First-principles data

[r2SCAN+D4] rhombohedral Sb2S2Se (R-3m): volume = 25.4 A^3/atom
[r2SCAN meta-GGA] tetragonal YRh2GaSi (P4/nmm): volume = 16.9 A^3/atom
[non-SCC DFTB (tight binding)] SiO2 (P212121), +1% biaxial strain in the (010) plane: volume = 13.8 A^3/atom [measured: unstrained SiO2 (P3221): volume 12.56 Å³/atom (diffraction)]
[r2SCAN meta-GGA] monoclinic Y3PS2 (C2/m), atomic ordering with C2/m symmetry: volume = 21.8 A^3/atom
[r2SCAN meta-GGA] BaCO3 (R32): volume = 17.0 A^3/atom [measured: BaCO3 (Pnma): volume 15.22 Å³/atom (diffraction)]
[SevenNet-l3i5 (machine-learned potential)] tetragonal Fe7Pd9 (I4/mmm), +1% (110) biaxial strain (remark: not the ground state; doubtful: it relaxed to a cell whose proportions differ from the given one's by over 8%): volume = 14.3 A^3/atom
[rVV10] C7H3ClN2O2 (P-1), +2.25% biaxial strain in the (001) plane: volume = 12.5 A^3/atom [measured: unstrained C7H3ClN2O2 (P-1): volume 12.91 Å³/atom (294 K, diffraction)]
[r2SCAN meta-GGA] monoclinic Cd2Ge2As3P (C2): volume = 24.6 A^3/atom
[MACE-MPA-0 (machine-learned potential)] tetragonal NaBaOH (P4/nmm): volume = 17.9 A^3/atom
[rVV10] C4H10Se (P1), +0.5% biaxial strain in the (010) plane: volume = 9.3 A^3/atom
[PET-OMat-S (machine-learned potential)] K4Cd4As2BiSb (I4mm), -2.4% biaxial strain in the (110) plane: volume = 30.4 A^3/atom
[MACE-MPA-0 (machine-learned potential)] trigonal Nb3Ta2Mo4 (P-3m1): volume = 17.0 A^3/atom
[EAM (force field)] orthorhombic Ti7W5 (Cmmm): volume = 16.8 A^3/atom
[DFT (PBEsol)] CrPt (P4/mmm), -2% uniaxial strain along [001]: volume = 13.3 A^3/atom
[r2SCAN meta-GGA] monoclinic HfNb2MoC4 (C2/m), under uniaxial strain of -0.75% in the [001] direction: volume = 11.2 A^3/atom
[r2SCAN+rVV10] monoclinic Ni2CuTe6 (C2/m): volume = 22.7 A^3/atom